compound  space group  theory  result  experiment
LaAg₈Mn₇F₄₈  P1, #1  r2SCAN+U  atomic volume 13 Å3/atom  -
LuPtSn  F-43m, #216  r²SCAN  crystallographic density D_x 11.69 g/cm^3; energy above the lowest-energy combination of other phases 11 meV/atom; cohesive energy of the solid 5.54 eV atom⁻¹; DOS at the Fermi level 0.82 per eV per atom  -
Ni2N  P4/mmm  r²SCAN  enthalpy of formation 0.1 eV atom⁻¹  -
Sc₃WRu₄ (01-12)  R-3m, #166  r²SCAN  work function 3.4 eV  -
Cm2MoO6  P212121  r2SCAN+U  calculated energy gap 1.9 eV  -
NaNbN2  P3121  r²SCAN  atomic volume 16 Å3/atom  -
Ga2S3  R3m  rev-vdW-DF2  atomic volume 20 Å3/atom  Ga2S3 (Cc): volume 21.34 Å³/atom (294 K, diffraction)
TlAlCl₆  P2₁2₁2, #18  r2SCAN+rVV10  atomic volume 29 Å3/atom  -
La₂Ir₃Ga  R-3m, #166  r²SCAN  shear modulus μ 47 GPa; modulus of elasticity in tension 129 GPa  -
La₅CoGa₂  Pbam, #55  r²SCAN  crystallographic density D_x 6.40 g/cm^3; energy above the lowest-energy combination of other phases 25 meV/atom; cohesive energy of the solid 4.13 eV atom⁻¹; DOS at the Fermi level 0.81 per eV per atom  -
Ac3Sc2AsS6  Cmc21  HSE06  calculated smallest direct gap 1.66 eV; calculated E_g (with SOC) 1.65 eV  -
Mg3Sb2As2O6F6  Fmm2  r2SCAN+rVV10  enthalpy of formation -2.5 eV atom⁻¹  -
Ca₆C₉H₉Br₁₀Cl₂  P-3, #147  r²SCAN  magnetic moment 0.0 μB per atom  -
CsSn₂CN₃H₆Br₆  R3, #146  r2SCAN+rVV10  calculated energy gap 2.4 eV  -
Ta₂NbW₄Re₂ (219)  I4/mmm, #139  r²SCAN  work function 4.2 eV  -
PbO  Aem2  r²SCAN  crystallographic density D_x 9.12 g/cm^3; energy above the lowest-energy combination of other phases 21 meV/atom; cohesive energy of the solid 4.06 eV atom⁻¹  PbO (litharge, P4/nmm): density 9.14 g/cm³; PbO (phase not stated): cohesive energy 661.5 kJ/mol, or 3.428 eV per atom (standard enthalpy of atomisation at 298 K)